Calculated properties

Formula, Symmetry, Method, Result, expt.
PbV2O6, P-31m, HSE06, theoretical minimum direct band gap 1.64 eV, PbV2O6 (Pnma): band gap 2.6 eV
monoclinic Ta2PdSe6, "C2/m, monoclinic", r2SCAN+rVV10, heat of formation -0.8 eV/atom, -
orthorhombic HfSeIBr, "Pnma, orthorhombic", HSE06, theoretical Eg 2.2 eV, -
IrZn, P-6m2, r2SCAN, V/N 14 Å^3/atom, -
BaSn4Te5, I4/mmm, r2SCAN, V/N 35 Å^3/atom, -
trigonal PdTe5Se3, "P3m1, trigonal", r2SCAN+rVV10, heat of formation -0.1 eV/atom, -
hexagonal PbPdHo, "P-62m, hexagonal", "r2SCAN, Reuss's bound at 300 K", Reuss bulk modulus KR at 300 K (r2SCAN) 88.9 GPa, -
triclinic GaCs7P8O24, "P1, triclinic", r2SCAN+rVV10, net spin moment 0.0 μB/atom, -
tetragonal SnAl2I2, "I-4m2, tetragonal", r2SCAN+rVV10, ρ 4.05 g/cm3; cohesive energy Ec 3.03 eV/atom, -
tetragonal Cs2TeI2Cl4, "I4/mmm, tetragonal", r2SCAN+rVV10, theoretical EP at the smallest direct gap 2.92 eV, -
PdNb2Se6, C2/m, r2SCAN+rVV10, heat of formation -0.8 eV/atom, -
AlGe2HTe, P3m1, HSE06, theoretical minimum direct band gap 1.77 eV, -
Rb2CdTiO4, I-4, r2SCAN, heat of formation -2.2 eV/atom, -
cubic PbSr3S4, "Pm-3m, cubic", r2SCAN, effective mass of electrons 0.24 m0, -
rhombohedral K2CeB2O6, "R-3m, rhombohedral", HSE06, theoretical Eg 3.1 eV, -
tetragonal ordered BaHf0.875Ti0.125O3, "P4mm, tetragonal", "r2SCAN, of the electrons alone, at long wavelengths", RI 2.108; birefringence 0.016, -